First-principles data

r2SCAN+D4 run on Sb₃TeI₇ (P3m1) finished: formation energy = -0.34 eV per atom
optB86b-vdW run on BiTiO₃Br (C2/m) finished: formation energy = -2.19 eV per atom
PBEsol run on CaTc₃Rh₃P₄ (P6̄m2) finished: formation energy = -0.86 eV per atom
PBE run on Rh6AgGe3Sb (P-6m2) finished: formation energy = -0.39 eV per atom
r2SCAN run on GaO(OH) (R3m) finished: formation energy = -1.70 eV per atom; vs observed: GaO(OH) (Pnma): formation enthalpy -705.1 kJ/mol (powder, from solubility measurements and heat-capacity entropy)
r2SCAN run on ScIr₃B₂ (P6/mmm) finished: formation energy = -0.69 eV per atom
r2SCAN+rVV10 run on InSn2Te4 (R-3m) finished: formation energy = -0.32 eV per atom
r2SCAN run on La₂RuPd (Amm2) finished: formation energy = -0.52 eV per atom
r2SCAN+rVV10 run on La₂Rh₃Bi (R3̄m) finished: formation energy = -0.68 eV per atom
r2SCAN+rVV10 run on AgAl₅S₈ (C2) finished: formation energy = -1.13 eV per atom
r2SCAN run on GdPtPb (P6̄2m) finished: formation energy = -0.93 eV per atom
r2SCAN+rVV10 run on SrMo₂N₃ (C2/m) finished: formation energy = -0.78 eV per atom